Task: estimate the PBE+D3(BJ) result for a sheet of PtS2 (two layers, turned 180°, S over a deeper S).
Answer: binding energy of the two layers 0.462 J/m²

Q: What does r2SCAN+rVV10 give for a sheet of InTe (two layers, turned 180°, Te over In)?
A: The calculated smallest direct gap is 1.501 eV.

Task: estimate the r2SCAN+D3(BJ)-ATM result for GaY2ScN4 (R-3m, no. 166) (remark: doubtful: it includes the strain energy of another functional's geometry).
Answer: formation energy -1.55 eV/atom

Task: estimate the DFT-PBEsol result for VGeO4 (P-421m, no. 113) (2/2 SL).
Answer: largest spin moment on one atom 0.980 μB

Task: estimate the MACE-MPA-0 (machine-learned potential) result for MgCuCo2N (P4/mmm) (2 + 2 superlattice).
Answer: volume 11.8 Å³/atom

Task: estimate the DFT-PBEsol result for W3Mo (P2/m).
Answer: volume 15.6 Å³/atom

Q: What does DFT-PBEsol give for WMnSi2 (Amm2, no. 38)?
A: The volume is 13.0 Å³/atom.

Q: What does DFT-r2SCAN give for AuPt (P4/mmm, no. 123) (1/1 SL)?
A: The Drude plasma energy (mean over directions) is 7.037 eV, the Drude plasma energy (in the basal plane) is 7.256 eV, the Drude plasma energy (along c) is 6.577 eV, the resistivity times mean free path, ρλ (mean over directions) is 7.979 10⁻¹⁶ Ω m², the resistivity times mean free path, ρλ (in the basal plane) is 7.261 10⁻¹⁶ Ω m² and the resistivity times mean free path, ρλ (along c) is 9.946 10⁻¹⁶ Ω m².

Task: estimate the DFT-HSE06 result for a freestanding sheet of boron nitride (BN) (bilayer, one layer rotated by 180°, N directly above B) (remark: doubtful: the step to a band edge, which was taken from another method's bands, may not hold here).
Answer: calculated band gap 5.77 eV

Task: estimate the RPBE+D3 result for a freestanding sheet of bismuth(III) telluride (Bi2Te3).
Answer: calculated band gap 0.98 eV

Task: estimate the DFT-PBEsol result for Ni4PdFeMn2 (P-4m2, no. 115) (2/2 SL).
Answer: density of states within about 0.4 eV of the Fermi level 1.216 states/eV per atom, spin polarisation near the Fermi level -11.29 % and largest spin moment on one atom 3.256 μB

Task: estimate the BLYP result for La2MnCoSi2 (P-4m2) (remark: doubtful: the average over energy may be far from the value at the Fermi level itself, and can even change the other way).
Answer: density of states within about 0.4 eV of the Fermi level 0.837 states/eV per atom

Q: What does DFT-PBEsol give for Fe2NiPtB4 (Pm) (1 + 1 superlattice)?
A: The density is 10.10 g/cm³, the mean distance to the nearest neighbour is 1.971 Å, the lattice constant a is 3.972 Å, the lattice constant b is 3.112 Å, the lattice constant c is 5.438 Å and the β of the conventional cell is 91.01 °.

Task: estimate the DFT-PBEsol result for Al4RuCuNbTi (P-4m2, no. 115) (2/2 SL).
Answer: formation energy -0.30 eV/atom

Q: What does PET-OMat-S+D3(BJ) (machine-learned potential) give for Zn2PBr (P3m1, no. 156)?
A: The formation energy is -0.42 eV/atom.

Task: estimate the LDA (VWN) result for VMoS2Se2 (P3m1, no. 156).
Answer: density of states within about 0.4 eV of the Fermi level 0.417 states/eV per atom, spin polarisation near the Fermi level -3.40 % and largest spin moment on one atom 0.177 μB

Task: estimate the DFT (LDA) result for Hf2SrBaO6 (Fm-3m, no. 225) (remark: doubtful).
Answer: hole mass (harmonic mean over directions) 1.192 m_e

Q: What does BLYP give for RhCu3N (Pm-3m, no. 221)?
A: The volume is 12.1 Å³/atom.

Task: estimate the DFT-r2SCAN result for a freestanding sheet of indium monosulfide (InS) (parallel bilayer, S-on-S stacking).
Answer: ionization energy 6.47 eV

Q: What does PBE+D3(BJ) give for V2SSeTe2 (P3m1, no. 156)?
A: The net magnetic moment is 0.26 μB/atom.

Task: estimate the DFT-PBEsol result for ordered Hf0.5Zr0.5V2 (F-43m, no. 216) (1/1 SL).
Answer: density of states within about 0.4 eV of the Fermi level 1.839 states/eV per atom

Task: estimate the DFT-PBEsol result for ordered Si0.5Ge0.5O2 (F-43m, no. 216) (remark: doubtful).
Answer: hole mass (harmonic mean over directions) 1.691 m_e

Task: estimate the HSEsol result for a freestanding sheet of BiSbSe2Te (bilayer, 0° twist, Se atop Te) (remark: doubtful).
Answer: electron affinity 4.76 eV

Q: What does DFT-r2SCAN give for matlockite-type BaFI?
A: The volume is 29.4 Å³/atom.
Experiment gives it a volume of 28.74 Å³/atom (diffraction).

Task: estimate the DFT-PBEsol result for ScGaAlN3 (I4mm).
Answer: formation energy -1.14 eV/atom

Q: What does PBE+D3(BJ) give for Cd2ZnHgS2Se2 (R3m) (1 + 1 superlattice)?
A: The volume is 25.5 Å³/atom.

Q: What does rev-vdW-DF2 give for GaAlY2N4 (P3m1, no. 156) (1/1 SL)?
A: The calculated band gap is 1.26 eV.

Q: What does SevenNet-0 (machine-learned potential) give for ordered Cd0.5Zn0.5O (P3m1, no. 156)?
A: The formation energy is -1.21 eV/atom.

Q: What does PET-OMat-S (machine-learned potential) give for Au2Ag2Pt (P2/m, no. 10) (1/1 SL)?
A: The formation energy is -0.06 eV/atom.

Q: What does WC give for Al5W (P6322, no. 182)?
A: The density of states within about 0.4 eV of the Fermi level is 0.175 states/eV per atom.

Q: What does PBE+D3(BJ) give for a freestanding sheet of ordered In0.5Ga0.5Se (bilayer, 0° twist, Se atop Ga)?
A: The calculated band gap is 1.01 eV.

Task: estimate the MS2 result for BiNa2SbS3Te (Cm, no. 8) (1/1 SL).
Answer: hole mass (harmonic mean over directions) 0.664 m_e